DFT results

Task: estimate the LDA result for Cd₂PI in P3m1, #156 (+3% [112̄0] uniaxial strain) (remark: without LO-TO splitting).
Answer: highest zone-center phonon frequency 309 cm-1

Task: estimate the PET-OMat-S (machine-learned potential) result for the rubidium platinum silicide Rb₂PtSi₂ in P3̄m1, #164 (remark: without LO-TO splitting).
Answer: highest zone-center phonon frequency 650 cm-1

Task: estimate the LDA result for CaAg₂GeO₄ in I4̄2m, #121 (remark: without LO-TO splitting).
Answer: highest zone-center phonon frequency 704 cm-1

Q: What does PET-MAD-S 1.6 (machine-learned potential) give for Hg₃Cd₄SeTe₆ in Cm, #8 (remark: without LO-TO splitting)?
A: The highest zone-center phonon frequency is 167 cm-1.

Q: What does GGA-PBE give for the lanthanum aluminum oxide LaAlO₃ in I4/mcm, #140 (under biaxial strain of +3% in the (001) plane) (remark: without LO-TO splitting)?
A: The highest zone-center phonon frequency is 712 cm-1.

Task: estimate the SevenNet-l3i5+D3(BJ) (machine-learned potential) result for CdHg2Zn3S6 in Cm (remark: without LO-TO splitting).
Answer: highest zone-center phonon frequency 315 cm-1

Q: What does MACE-MPA-0 (machine-learned potential) give for MgAl2HfO6 in P4/mmm (remark: without LO-TO splitting)?
A: The highest zone-center phonon frequency is 842 cm-1.

Task: estimate the r²SCAN result for the cadmium mercury zinc selenide Cd₃Hg₃Zn₂Se₈ in Cmm2, #35 (under biaxial strain of +0.8% in the (001) plane) (remark: without LO-TO splitting).
Answer: highest zone-center phonon frequency 206 cm-1

Task: estimate the GGA-PBEsol result for cubic InAs in F4̄3m, #216 (+1.5% [111] uniaxial strain) (remark: without LO-TO splitting).
Answer: highest zone-center phonon frequency 206 cm-1
In experiments on unstrained InAs (zinc blende, F-43m), the highest zone-centre phonon is 218.7 cm⁻¹ (300 K, micro-Raman backscattering).

Task: estimate the GGA-PBEsol result for AgNO₃ in R3̄c, #167 (remark: without LO-TO splitting).
Answer: highest zone-center phonon frequency 1307 cm-1

Q: What does MACE-MPA-0 (machine-learned potential) give for the yttrium scandium gallium nitride YSc₃Ga₂N₆ in P3m1, #156 (remark: without LO-TO splitting)?
A: The highest zone-center phonon frequency is 618 cm-1.

Q: What does GGA-PBEsol give for GeSi₃ in R3m, #160 (remark: without LO-TO splitting)?
A: The highest zone-center phonon frequency is 491 cm-1.
In experiments on Si0.75Ge0.25 (diamond-type random alloy, Fd-3m), the highest zone-centre phonon is 502 cm⁻¹ (film, 300 K, Raman scattering).

Q: What does LDA give for rock salt MgO (uniaxially strained by -2.4% along [111], zero transverse strain) (remark: without LO-TO splitting)?
A: The highest zone-center phonon frequency is 440 cm-1.
Experimentally, unstrained MgO (rocksalt, Fm-3m) has a highest zone-centre phonon of 396 cm⁻¹ (single crystal, 300 K, infrared spectroscopic ellipsometry).

Q: What does PET-OMAD-S (machine-learned potential) give for InBC in P63/mmc (remark: without LO-TO splitting)?
A: The highest zone-center phonon frequency is 972 cm-1.

Task: estimate the SevenNet-l3i5 (machine-learned potential) result for the indium gallium aluminum nitride InGa₄AlN₆ in P3m1, #156 (remark: without LO-TO splitting).
Answer: highest zone-center phonon frequency 755 cm-1

Task: estimate the r²SCAN result for TiHfCN in P4/mmm, #123 (-1.6% [001] uniaxial strain) (remark: without LO-TO splitting).
Answer: highest zone-center phonon frequency 636 cm-1

Task: estimate the SevenNet-l3i5 (machine-learned potential) result for BaBiS₂Br in I4mm, #107 (remark: doubtful: it relaxed to a cell whose proportions differ from the given one's by over 8%; without LO-TO splitting).
Answer: highest zone-center phonon frequency 227 cm-1

Task: estimate the GFN1-xTB (tight binding) result for Sn2GeSi5 in Pm (remark: without LO-TO splitting).
Answer: highest zone-center phonon frequency 450 cm-1

Q: What does GGA-PBEsol give for the Sc-Cu compound ScCu₂ in I4/mmm, #139 (under 10 GPa pressure) (remark: without LO-TO splitting)?
A: The highest zone-center phonon frequency is 299 cm-1.

Task: estimate the PET-OMAD-S (machine-learned potential) result for the tantalum tungsten hafnium carbide Ta₄WHfC₆ in P3m1, #156 (remark: without LO-TO splitting).
Answer: highest zone-center phonon frequency 707 cm-1

Task: estimate the PET-OMat-S (machine-learned potential) result for a sheet of Ga2SeTe2 (on the lattice of Sc2SeTe2) (remark: without LO-TO splitting).
Answer: highest zone-center phonon frequency 165 cm-1

Task: estimate the GGA-PBE result for the tin germanide SnGe₃ in P3̄m1, #164 (under biaxial strain of +4.5% in the (0001) plane) (remark: without LO-TO splitting).
Answer: highest zone-center phonon frequency 243 cm-1

Q: What does MACE-MPA-0 (machine-learned potential) give for InGaSeTe in Ima2, #46 (remark: without LO-TO splitting)?
A: The highest zone-center phonon frequency is 238 cm-1.

Q: What does PET-OMAD-S+D3(BJ) (machine-learned potential) give for β-GaSe (under 0.5 GPa pressure) (remark: without LO-TO splitting)?
A: The highest zone-center phonon frequency is 310 cm-1.
Experiment gives GaSe (hexagonal layered (beta), P63/mmc) at ambient pressure a highest zone-centre phonon of 306.4 cm⁻¹ (single crystal, Raman scattering).